Q: What does DFT (PBEsol) give for rhombohedral Hf3Ge3N8 (R-3m, no. 166)?
A: The formation energy from the elements is -0.84 eV/atom.

Q: What does DFT (PBEsol) give for Pd3PtGe2Si2 (Pm) (+1% uniaxial strain along [100])?
A: The unit cell dimension a is 5.732 angstrom, the unit cell dimension b is 3.517 angstrom, the length of lattice vector c is 6.090 angstrom, the mass per unit volume is 9.684 g/cm3, the average nearest-neighbor distance ⟨dNN⟩ is 2.460 angstrom and the minimum first-shell coordination distance d_min of Ge is 2.484 angstrom.

Q: What does DFT (PBE) give for cubic Li3SbTe4 (Pm-3m, no. 221) (remark: doubtful: it includes the strain energy of another functional's geometry)?
A: The formation energy from the elements is -0.28 eV/atom.

Q: What does DFT (PBE) give for Cd2PI (R-3m)?
A: The mass per unit volume is 6.038 g/cm3, the average nearest-neighbor distance ⟨dNN⟩ is 2.858 angstrom, the unit cell dimension a is 4.139 angstrom, the length of lattice vector c is 21.28 angstrom and the average distance from the P site to its 6 nearest neighbors is 2.716 angstrom.

Task: estimate the MACE-MPA-0 (machine-learned potential) result for La4P2S3 (P-6m2).
Answer: elastic stiffness constant C44 15.66 GPa

Q: What does DFT (PBE) give for monoclinic PdPtCo2O4 (C2/m, no. 12) (+2% uniaxial deformation along [001])?
A: The mean atomic volume is 10.6 Å3/atom.

Q: What does DFT (PBEsol) give for trigonal MgMnTe2 (P3m1, no. 156)?
A: The total magnetic moment per atom is 1.25 Bohr magnetons per atom.

Experiment gives unstrained WN (P-6m2) a volume of 10.23 Å³/atom (diffraction).
Task: estimate the DFT (PBEsol) result for δ-WN (P-6m2) (-1.6% biaxial strain in the (0001) plane).
Answer: mean atomic volume 9.9 Å3/atom

Task: estimate the DFT (LDA) result for MgZn2-type BaMg2.
Answer: D(E) averaged from about 0.4 eV below to about 0.4 eV above EF 0.835 states/eV per atom

Task: estimate the SevenNet-l3i5 (machine-learned potential) result for Ba3SrZr2O8 (Amm2) (+1.5% uniaxial strain along [001]).
Answer: mean atomic volume 17.3 Å3/atom

Task: estimate the DFT (PBE) result for tetragonal InBP2 (P-4m2, no. 115) (+3% equibiaxial strain in (001), other strain components zero).
Answer: lowest zone-center optical phonon frequency (negative if imaginary) 123.1 cm⁻¹

Q: What does DFT (PBEsol) give for antifluorite Mg2Pb (+2% uniaxial deformation along [110]) (remark: without LO-TO splitting)?
A: The highest Γ-point phonon frequency is 208 cm⁻¹.

Q: What does DFT (PBEsol) give for monoclinic InAl3N4 (Cm, no. 8) (at the lattice parameters of GaAl3N4)?
A: The harmonic average of the effective mass of holes over crystal directions is 0.695 mₑ.

Task: estimate the DFT (PBEsol) result for trigonal Mg2STe (P3m1, no. 156).
Answer: mean atomic volume 27.5 Å3/atom

Task: estimate the PET-MAD-S 1.6+D3(BJ) (machine-learned potential) result for cubic CsSnI3 (Pm-3m, no. 221) (at the lattice parameters of CsSnBr3).
Answer: G_VRH 14.59 GPa, modulus of elasticity (Hill average) 39.22 GPa, elastic stiffness constant C11 92.88 GPa, elastic stiffness constant C12 16.38 GPa, elastic stiffness constant C44 6.63 GPa and Voigt-Reuss-Hill Poisson ratio ν_VRH 0.344

Q: What does DFT (PBEsol) give for monoclinic WTa7 (P2/m, no. 10)?
A: The mass per unit volume is 17.32 g/cm3, the average nearest-neighbor distance ⟨dNN⟩ is 2.798 angstrom, the unit cell dimension a is 2.826 angstrom, the unit cell dimension b is 9.235 angstrom, the length of lattice vector c is 5.407 angstrom and the conventional unit-cell parameter β is 99.88 degrees.

In the lab, Sr2CuWO6 (I4/m) shows a volume of 12.32 Å³/atom (diffraction).
Q: What does SevenNet-0 (machine-learned potential) give for cubic Sr2CuWO6 (Fm-3m, no. 225)?
A: The mean atomic volume is 12.9 Å3/atom.

In experiments on Te (P3221), the shear modulus is 16.7 GPa (A8), the Young's modulus is 39.23 GPa (298 K), the C11 is 33 GPa, the C12 is 8.45 GPa (single crystal), the C13 is 25.7 GPa (single crystal) and the C33 is 70.8 GPa (trigonal, single crystal, 298 K).
Task: estimate the DFT (PBEsol) result for trigonal Te (P3_221, no. 154).
Answer: G_VRH 23.42 GPa, modulus of elasticity (Hill average) 57.80 GPa, elastic stiffness constant C11 53.26 GPa, elastic stiffness constant C12 12.91 GPa, elastic stiffness constant C13 33.37 GPa and elastic stiffness constant C33 87.96 GPa

Task: estimate the revPBE result for orthorhombic MgPb2S2Se (Immm, no. 71) (biaxially strained by -2.4% in the (001) plane).
Answer: mean atomic volume 24.8 Å3/atom

Task: estimate the DFT (LDA) result for a two-dimensional (2D) nanosheet of GeBi2STe3 (+4.5% in-plane uniaxial strain perpendicular to the shortest lattice vector).
Answer: average nearest-neighbor distance ⟨dNN⟩ 2.888 angstrom, height difference Δz between the highest and lowest atoms 10.31 angstrom, minimum first-shell coordination distance d_min of Ge 2.781 angstrom, first-shell Ge bond distance (max.) 3.051 angstrom and in-plane lateral strain -0.981 %

In experiments on LiTaO3 (R3c), the volume is 10.57 Å³/atom (293 K, diffraction).
Q: What does SevenNet-l3i5+D3(BJ) (machine-learned potential) give for tetragonal LiTaO3 (P4/mbm, no. 127)?
A: The mean atomic volume is 11.4 Å3/atom.

As measured, SiC (β, cubic, F-43m) has a formation enthalpy of -65.3 kJ/mol (298 K).
Task: estimate the DFT (LDA) result for 21R-SiC (R3m).
Answer: formation energy from the elements -0.26 eV/atom

In experiments on unstrained BiPd (Cmc21), the volume is 20.90 Å³/atom (diffraction).
Q: What does SevenNet-l3i5 (machine-learned potential) give for orthorhombic BiPd (Cmc2_1, no. 36) (biaxially strained by +1.6% in the (100) plane)?
A: The mean atomic volume is 22.1 Å3/atom.

Q: What does HSE06@PBE give for PbSnSSe (Amm2) (+1.6% uniaxial strain along [100], other dimensions held)?
A: The calculated band gap Eg is 1.13 eV.

Task: estimate the revPBE result for tetragonal Cs2CuAlCl6 (P4/mmm, no. 123).
Answer: D(E) averaged from about 0.2 eV below to about 0.2 eV above EF 0.096 states/eV per atom

Task: estimate the mBJ result for Cd3ZnSe2Te2 (P3m1).
Answer: calculated minimum direct energy gap 1.418 eV

Q: What does DFT (PBE) give for FeNi5 (P-3m1)?
A: The unit cell dimension a is 2.495 angstrom, the length of lattice vector c is 12.26 angstrom, the mass per unit volume is 8.775 g/cm3, the average nearest-neighbor distance ⟨dNN⟩ is 2.490 angstrom, the minimum first-shell coordination distance d_min of Fe is 2.495 angstrom and the first-shell Fe bond distance (max.) is 2.507 angstrom.

Task: estimate the DFT (PBEsol) result for orthorhombic NbTaV2Si4 (Pmmm, no. 47) (pressure: 8 GPa).
Answer: first-shell V bond distance (max.) 2.916 angstrom and volumetric strain -4.047 %

Measurements on unstrained Ga0.5In0.5As (alloy, F-43m) find a band gap of 0.81 eV.
Task: estimate the DFT (PBE) result for InGaAs2 (P-4m2) (on the lattice of InGaP2).
Answer: calculated band gap Eg 0.25 eV

Task: estimate the PET-OMat-S (machine-learned potential) result for tetragonal Co3Pt2Si10 (I4/mmm, no. 139) (biaxially strained by -0.5% in the (100) plane).
Answer: mean atomic volume 14.0 Å3/atom

Task: estimate the SevenNet-0 (machine-learned potential) result for rhombohedral Ag2MnV3O8 (R3m, no. 160) (remark: not the ground state).
Answer: bulk modulus K 69 GPa

Q: What does revPBE give for trigonal PdInSn2 (P-3m1, no. 164) (biaxially strained by +2.4% in the (10-10) plane)?
A: The D(E) averaged from about 0.2 eV below to about 0.2 eV above EF is 0.397 states/eV per atom and the Fermi velocity averaged over the Fermi surface is 7.767 10⁵ m/s.